We ran PBE0@PBE on MgSn$_5$O$_6$ (No. 99) (at 3 GPa) and found that its theoretical smallest direct gap is 2.572 eV.
We ran Stillinger-Weber (force field) on Cd$_2$Hg$_3$ZnTe$_6$ (No. 8) (at 4 GPa) and found that its volume is 30.3 Å³/atom.
When Ti$_5$TaCo$_6$ (No. 65) is calculated with PET-OMat-S (machine-learned potential) (remark: without LO-TO splitting), the top optical phonon is 304 cm-1.
When AgCuHgSnTe$_4$ (No. 82) is calculated with SevenNet-0 (machine-learned potential), the volume is 33.0 Å³/atom.
When Cd3Hg2ZnTe6 (P3m1) is calculated with HSE06 hybrid DFT, the volume is 34.3 Å³/atom.
We ran PET-OMat-S (machine-learned potential) on Nb$_2$WCo$_4$Ag (No. 47) and found that its volume is 13.8 Å³/atom.
We ran MACE-MPA-0 (machine-learned potential) on Pd$_2$InSn (No. 123) (remark: without LO-TO splitting) and found that its top optical phonon is 152 cm-1.
When Sc$_3$O (No. 182) is calculated with rSCAN, the density of states within about 0.2 eV of the Fermi level is 1.270 states/eV per atom.
We ran MACE-MPA-0 (machine-learned potential) on Lu$_5$TiZn$_6$ (No. 71) and found that its shear modulus (Hill average) is 32.00 GPa, its Young's modulus (Hill average) is 82.06 GPa, its Poisson's ratio (Hill average) is 0.282, its longitudinal speed of sound in a polycrystal is 3.423 km/s, its transverse speed of sound in a polycrystal is 1.886 km/s and its elastic Debye temperature is 229.7 K.
When CsTiS$_2$ (No. 160) is calculated with DFT (PBEsol), the spin polarisation near the Fermi level is 16.82 %, the shear modulus (Hill average) is 35.60 GPa, the Young's modulus (Hill average) is 87.26 GPa, the elastic constant C11 is 89.90 GPa, the elastic constant C12 is 19.98 GPa and the elastic constant C13 is 33.39 GPa.
We ran DFT (PBEsol) on Ti2InN (P63/mmc) (-2.4% uniaxial strain along [1-100]) and found that its volume is 13.9 Å³/atom.
We ran mBJ on AlAs (Pa-3) and found that its theoretical band gap is 0.99 eV. When AlAs (zincblende, F-43m) is measured, the band gap is 2.13 eV (300 K, indirect).
When Cs2CeI6 (P-3m1) is calculated with SevenNet-0 (machine-learned potential), the energy of formation is -1.55 eV/atom.
When ramsdellite titania (No. 62) (+1.5% uniaxial strain along [010]) is calculated with HSE06 hybrid DFT, the mean electron mass is 2.44 m_e. In experiments on unstrained TiO2 (anatase, I41/amd), the electron mass is 1 m_e (approximate).
We ran DFT-LDA on Mg$_2$Zn$_3$Se$_3$Te$_2$ (No. 8) and found that its theoretical band gap is 1.16 eV.
We ran HSE06+D3 on C14H8Hg2I4S6 (P-1) (+2.25% biaxial strain in the (001) plane) and found that its theoretical smallest direct gap is 2.771 eV, its energy relative to the unstrained cell is 0.148 meV/atom and its mean in-plane stress, positive in tension is 0.199 GPa.
We ran rev-vdW-DF2 on SnTaS$_2$Te$_2$ (No. 156) and found that its theoretical band gap is 0.00 eV.
We ran r2SCAN meta-GGA on Hf4NbFe5 (P4/mmm) (spins alternating (100) planes) and found that its net moment is 0.00 μB/atom.
When PdGe$_2$ (No. 64) (+3% uniaxial strain along [001]) is calculated with HSE06 hybrid DFT, the volume is 17.5 Å³/atom.
We ran r2SCAN+rVV10 on Hf4SiC5 (R3m) and found that its theoretical band gap is 0.00 eV.
When L10 NiPt (No. 123) is calculated with LDA (VWN), the net moment is 0.45 μB/atom. In the lab, Ni0.5Pt0.5 (alloy, Fm-3m) shows a saturation moment per atom of 0.22 μB (average moment per atom).
We ran HSE06 hybrid DFT on Ga4As3Bi (P-43m) and found that its volume is 24.8 Å³/atom.
When Ag$_4$Co (No. 72) (-0.75% uniaxial strain along [100]) is calculated with optB88-vdW, the net moment is 0.31 μB/atom.
We ran DFT (PBEsol) on CaLi (Pm-3m) and found that its bulk modulus is 17 GPa.